HfZr2TiO8 in I-42m, +3% uniaxial strain along [100] by GGA-PBEsol => hole mass (harmonic mean over directions) 1.618 m_e, energy relative to the unstrained cell 9.767 meV/atom, uniaxial stress, positive in tension 9.856 GPa
Zn3CdSnSiO8 in R3m, no. 160 by vdW-DF2 (remark: doubtful) => hole mass (harmonic mean over directions) 1.507 m_e
demicheleite-(Cl) (BiSCl) by PBE+D3(BJ) => hole mass (harmonic mean over directions) 0.757 m_e
MgPbZrHfO6 in I-4 by GGA-PBEsol => hole mass (harmonic mean over directions) 0.903 m_e
ordered CdTe0.25S0.75 in P-43m, no. 215, +2.4% [111] uniaxial strain, lateral dimensions fixed by GGA-PBEsol => hole mass (harmonic mean over directions) 0.198 m_e, energy relative to the unstrained cell 3.626 meV/atom, uniaxial stress, positive in tension 2.038 GPa
ordered Sc0.625Al0.375N in P3m1, no. 156 by GGA-PBEsol => hole mass (harmonic mean over directions) 0.426 m_e, energy relative to the P-6m2 order with 75% unlike pairs -26.55 meV/atom
Cs2ClBr in R-3m by GGA-PBE (remark: doubtful) => hole mass (harmonic mean over directions) 2.409 m_e
YTaO4 in Cmmm, no. 65 by GGA-PBEsol => hole mass (harmonic mean over directions) 2.303 m_e, shear modulus (Hill average) 80.07 GPa, Young's modulus (Hill average) 210.1 GPa, Poisson's ratio (Hill average) 0.312, longitudinal speed of sound in a polycrystal 6.454 km/s [experimental value: YTaO4 (P2/c): Young's modulus = 182 GPa (film, nanoindentation)]
Ga4Te2SeS in Pm, no. 6 by GGA-PBE => hole mass (harmonic mean over directions) 0.833 m_e
In2AlGaO6 in R3, no. 146 by PBE+D3(BJ) => hole mass (harmonic mean over directions) 1.700 m_e
Na2O in Pnma, no. 62 by GGA-PBE (remark: doubtful) => hole mass (harmonic mean over directions) 1.047 m_e
ordered Hf0.5Zr0.5Cl4 in P2, no. 3, ε_biax = -1.5% in the (001) plane by rev-vdW-DF2 => hole mass (harmonic mean over directions) 2.578 m_e, energy relative to the unstrained cell 1.682 meV/atom, mean in-plane stress, positive in tension -0.667 GPa
Mn3O4 in Fdd2, no. 43, -2.4% [001] uniaxial strain, lateral dimensions fixed by GGA-PBEsol (remark: doubtful) => hole mass (harmonic mean over directions) 2.414 m_e
MgZnSnGeO6 in R3, no. 146, at 2 gigapascals by GGA-PBEsol => hole mass (harmonic mean over directions) 2.215 m_e
CsNaH2O2 in Pm, no. 6 by GGA-PBEsol (remark: doubtful) => hole mass (harmonic mean over directions) 1.686 m_e
Sn2ZrTiO6 in P4mm by SCAN => hole mass (harmonic mean over directions) 0.545 m_e